Simulation summary

Hf1 N1 Zr2 (#5), +0.5% [100] uniaxial strain by MACE-MPA-0 (machine-learned potential) → cell volume per atom 18.0 Å^3/atom
As1 Ni1 Se1 (#31) by GGA-PBEsol → cell volume per atom 16.7 Å^3/atom; vs measured: As1 Ni1 Se1 (P213): volume 16.66 Å³/atom (diffraction)
BaSe2O6 (R3) by LDA → cell volume per atom 22.0 Å^3/atom
B1 Pd1 (#141) by r²SCAN+SOC → cell volume per atom 10.6 Å^3/atom
Co1 Ga1 Ni2 (#123), -1% [001] uniaxial strain by r²SCAN+rVV10 → cell volume per atom 11.2 Å^3/atom
C1 Ge3 Si4 (#38), P = 12 GPa by GFN1-xTB (tight binding) → cell volume per atom 18.1 Å^3/atom
Al1 In2 N6 Sc3 (#38) by HSE → cell volume per atom 11.3 Å^3/atom
C15 CaAl2 by HSE → cell volume per atom 21.5 Å^3/atom; vs measured: volume 21.49 Å³/atom (diffraction)